Within r²SCAN, AuGaTe2 in R-3m, #166 (on the lattice of ScAuTe2) is found to have a D(E) averaged from about 0.2 eV below to about 0.2 eV above EF of 0.548 states/eV per atom and a mean carrier speed at the Fermi energy of 7.716 10⁵ m/s.
Within SCAN+rVV10, Ga3AgIr4 in P4/mmm, #123 (remark: doubtful) is found to have a D(E) averaged from about 0.2 eV below to about 0.2 eV above EF of 0.329 states/eV per atom.
Mo2Ge in P-31m was studied in LAK, where its D(E) averaged from about 0.2 eV below to about 0.2 eV above EF equals 0.460 states/eV per atom.
Experimentally, Mn3Si (Fm-3m) has an ordered moment of 1.72 μB (single crystal, for Mn, single-crystal neutron diffraction). Mn3Si in P63/mmc (spins parallel) was studied in HSE, where its D(E) averaged from about 0.2 eV below to about 0.2 eV above EF equals 0.291 states/eV per atom, its DOS spin polarization near EF equals -5.42 % and its maximum spin magnetic moment on a single atom equals 3.204 Bohr magnetons.
Within r²SCAN, In2PdMg5 in I4/mmm, #139 (+1% biaxial strain in the (001) plane) (remark: doubtful) is found to have a D(E) averaged from about 0.2 eV below to about 0.2 eV above EF of 0.309 states/eV per atom.
LuScMn4C4 in F222 (+3.6% biaxial strain in the (001) plane, other dimensions held) was studied in GGA-PBEsol, where its D(E) averaged from about 0.2 eV below to about 0.2 eV above EF equals 0.809 states/eV per atom, its E_strained − E_unstrained equals 46.80 meV atom⁻¹ and its average of the two in-plane principal stresses (tension taken as positive) equals 18.00 GPa.
Within r²SCAN, Mn5ZnGa4 in P4/mmm (+2.4% biaxial strain in the (001) plane, other dimensions held) is found to have a D(E) averaged from about 0.2 eV below to about 0.2 eV above EF of 0.595 states/eV per atom, a DOS spin polarization near EF of -25.98 % and a maximum spin magnetic moment on a single atom of 3.195 Bohr magnetons.
Al2W5C3 in R-3m, #166 was studied in GGA-PBEsol, where its D(E) averaged from about 0.2 eV below to about 0.2 eV above EF equals 0.643 states/eV per atom.
Within GGA-PBEsol, Al4N2AsSb in Pmm2, #25 (-2% biaxial strain in the (100) plane) is found to have a D(E) averaged from about 0.2 eV below to about 0.2 eV above EF of 0.262 states/eV per atom.
Mg5Y in P4/mmm was studied in r²SCAN, where its D(E) averaged from about 0.2 eV below to about 0.2 eV above EF equals 0.487 states/eV per atom and its energy difference ΔE with respect to the Cmmm phase equals 1.10 meV atom⁻¹.
Al4Ir2Mn in R-3m, #166 was studied in SOGGA, where its D(E) averaged from about 0.2 eV below to about 0.2 eV above EF equals 0.319 states/eV per atom, its DOS spin polarization near EF equals -18.60 % and its maximum spin magnetic moment on a single atom equals 3.002 Bohr magnetons.
Within r²SCAN, CoRh5 in P-3m1, #164 (+1% biaxial strain in the (0001) plane, other dimensions held) is found to have a D(E) averaged from about 0.2 eV below to about 0.2 eV above EF of 1.210 states/eV per atom, a DOS spin polarization near EF of -13.99 % and a maximum spin magnetic moment on a single atom of 2.195 Bohr magnetons.